Simulation summary

crystal; space group; theory; remark; ΔH_f [eV/atom]; measured
BaZrIn6; P4/mmm, No. 123; revPBE; doubtful: it includes the strain energy of another functional's geometry; -0.18; -
Cd2AsI; R3m, No. 160; PET-MAD-S 1.6 (machine-learned potential); -; -0.40; -
ordered Sn0.75Ge0.25S2; P2/m, No. 10; DFT-LDA; -; -0.45; -
ZnHg3Te4; Cm; r2SCAN meta-GGA; doubtful: it includes the strain energy of another functional's geometry; -0.27; -
ordered Hf0.5Zr0.5N; P-3m1, No. 164; DFT (PBEsol); -; -1.57; -
CoVCrC2; Pnnm, No. 58; DFT (PBE); -; 0.09; -
HgMg5Te6; Cm; DFT (PBEsol); -; -0.70; -
In2Al4NSb5; P3m1, No. 156; DFT-LDA; -; -0.05; -
SrSc2ZrO6; P21/c; MACE-MPA-0 (machine-learned potential); -; -3.33; -
rock salt indium monotelluride; -; r2SCAN+D3(BJ); doubtful: it includes the strain energy of another functional's geometry; -0.40; InTe (I4/mcm): formation enthalpy = -71.2 kJ/mol, or -0.369 eV/atom (298.15 K, direct synthesis in a calorimetric bomb)
BaYSiH; P-6m2; DFT (PBEsol); -; -0.48; -
Ti3GaO6; R3, No. 146; SevenNet-l3i5 (machine-learned potential); -; -2.59; -
ordered Sn0.25Ge0.625Si0.125; R3m, No. 160; DFT (PBE); -; 0.07; -
ScGaAl2N4; P3m1, No. 156; PW91; doubtful: it includes the strain energy of another functional's geometry; -1.17; -
copper monoselenide (CuSe); Fm-3m, No. 225; revPBE; doubtful: it includes the strain energy of another functional's geometry; 0.01; CuSe (α, P63/mmc): formation enthalpy = -39.5 kJ/mol (298.15 K, direct synthesis calorimetry)
AlSi2NbO8; I-4m2, No. 119; MACE-MPA-0 (machine-learned potential); -; -2.76; -
InPbTe; R-3m, No. 166; DFT-LDA; -; -0.03; -
KLi3H8N4; I-4; PET-OMAD-S (machine-learned potential); -; -0.53; -
Al2PAs; Ima2; DFT (PBEsol); -; -0.50; -
PbCdSSe; R3m; DFT-LDA; doubtful: it includes the strain energy of another functional's geometry; -0.46; -
MoRu2Al; Fm-3m, No. 225; PET-OMat-S (machine-learned potential); -; -0.31; -
ordered Sn0.25Si0.75; C2, No. 5; SCAN; doubtful: it includes the strain energy of another functional's geometry; 0.31; -
WZ aluminum arsenide; -; DFT (PBEsol); -; -0.43; AlAs (F-43m): formation enthalpy = -27.8 kcal/mol, or -0.603 eV/atom (298 K)
ordered PtGe0.25Si0.75; R3m, No. 160; DFT (PBEsol); -; -0.53; -